| crystal | symmetry | case | theory | remark | workfunction [eV] | experimental value |
|---|---|---|---|---|---|---|
| δ′-dititanium nitride | - | (001) slab, 11.0 Å film | optB86b-vdW | - | 3.73 | - |
| Co2C (dicobalt carbide) | Pnnm | (001) slab, 7.1 Å film | DFT-LDA | - | 5.51 | - |
| NbMoS4 | Cm | sheet, 1 layer | vdW-DF-C09 | - | 6.15 | - |
| CuZn | R-3m | (10-10) surface, 6.0 Å film | WC | - | 4.30 | - |
| C (carbon) | R-3m | 2D form, 3 layers | DFT-LDA | doubtful | 4.51 | C (P63/mmc): work function = 4.8 eV (film, 7 layers, Kelvin probe force microscopy in ultra-high vacuum) |
| GeSn2N4 | P21/m | (010) slab, 5.0 Å film | RPBE | - | 5.38 | - |
| hcp rhodium | P63/mmc | (0001) slab, 8.8 Å film | GGA-PBEsol | - | 5.39 | Rh (Fm-3m): work function = 4.98 eV (thermionic emission) |
| ordered Hf0.5Ti0.5Ge | Amm2 | (010) slab, 5.7 Å film | DFT-LDA | - | 4.31 | - |
| Hf3Ge2 | P4/mbm | (100) surface, 7.1 Å film | r²SCAN | - | 3.94 | - |
| dhcp aluminum | - | (0001) slab, 6.9 Å film | PBE+D3 | - | 3.90 | Al (fcc, Fm-3m): work function = 4.2 eV (photoelectric) |
| ordered Mo0.5W0.5Si2 | Cmmm | (100) slab, 4.5 Å film | r²SCAN | - | 4.21 | - |
| CoNiSi2 | Pmn21 | (010) surface, 5.2 Å film | GGA-PBE | - | 4.93 | - |
| Ti (titanium) | - | slab cut parallel to the (0001) plane, about 12 Å thick | r²SCAN | - | 4.66 | - |
| TaVN2 | Imm2 | (100) slab, 8.5 Å film | DFT-LDA | - | 4.53 | - |
| cubic strontium disilicide | - | (001) slab, 8.1 Å film | GGA-PBEsol | - | 3.65 | - |
| ZnIn2S4 (zinc indium sulfide) | - | sulfur-site selenium (SeS) (next to 3 Zn) in a sheet, 1 in 16 | GGA-PBEsol | doubtful | 6.57 | - |
| L12 PtNi3 | - | (111) slab, 8.3 Å film | DFT-LDA | - | 5.53 | - |
| ordered Ta0.5Nb0.5Al3 | C2/m | (010) slab, 3.9 Å film | optB88-vdW | - | 4.43 | - |
| B2 CoGa | Pm-3m | (110) slab, 12.2 Å film | GGA-PBEsol | - | 4.92 | - |
| HfTiRuCu | P4mm | (110) slab, 8.8 Å film | GGA-PBE | - | 4.15 | - |
| costibite (cobalt antimony sulfide) | - | (010) slab, 9.6 Å film | DFT-LDA | - | 4.49 | - |
| TaNbN2 | P-6m2 | (11-20) surface, 5.9 Å film | GGA-PBEsol | - | 4.24 | - |
| PdAuSn8 | C222 | (010) slab, 17.7 Å film | r²SCAN | - | 4.11 | - |
| Rh2CdSn | Fm-3m | (110) surface, 9.0 Å film | GGA-PBE | - | 4.68 | - |
| γ′-Cu3Al | - | (100) slab, 4.2 Å film | PBEsol+D3(BJ) | - | 4.72 | - |
| WSi2 | - | (110) film, about 9 Å thick | GGA-PBE | - | 4.33 | - |
| L12 Co3Pt | - | (111) slab, 8.3 Å film | r²SCAN | - | 5.02 | - |
| Ti2AlAs | Imm2 | (100) slab, 6.9 Å film | GGA-PBE | - | 3.37 | - |
| Ga2Al3 | C2/m | (010) surface, 5.9 Å film | r²SCAN | - | 4.35 | - |
| β-MoGe2 | I4/mmm | (110) surface, 7.1 Å film | GGA-PBE | - | 4.31 | - |
| ordered Sc0.5In0.5N | R-3m | (11-20) slab, 8.2 Å film | GGA-PBE | - | 4.01 | - |
| trigonal dititanium carbide | R-3m | (11-20) slab, 7.6 Å film | GGA-PBEsol | - | 3.15 | - |